TeF4 (P212121): theory against experiment

Density. Calculations give 4.33 g/cm³ with HSE06+D3, 4.59 g/cm³ with r2SCAN+D4, 4.33 g/cm³ with r²SCAN, 4.211 g/cm³ with PBE+D3(BJ) and 4.78 g/cm³ with r2SCAN+rVV10. Experiment gives 4.21 g/cm³ (orthorhombic, single crystal, from lattice constants, X-ray diffraction) and 4.22 g/cm³ (orthorhombic, single crystal, pycnometry).

Volume. Calculations give 16.09 Å³/atom with MACE-MPA-0+D3(BJ) (machine-learned potential), 16.05 Å³/atom with PBE+D3(BJ), 15.6 Å³/atom with r²SCAN, 14.15 Å³/atom with r2SCAN+rVV10, 15.61 Å³/atom with HSE06+D3 and 14.73 Å³/atom with r2SCAN+D4. In the lab it is 16.07 Å³/atom (diffraction).

Formation energy. Calculations give -2.13 eV/atom with HSE06+D3, -2.271 eV/atom with r2SCAN+rVV10, -2.231 eV/atom with r²SCAN and -2.251 eV/atom with r2SCAN+D4. Measurements give -1032.2 kJ/mol, or -2.1396 eV/atom (formation enthalpy, 298 K).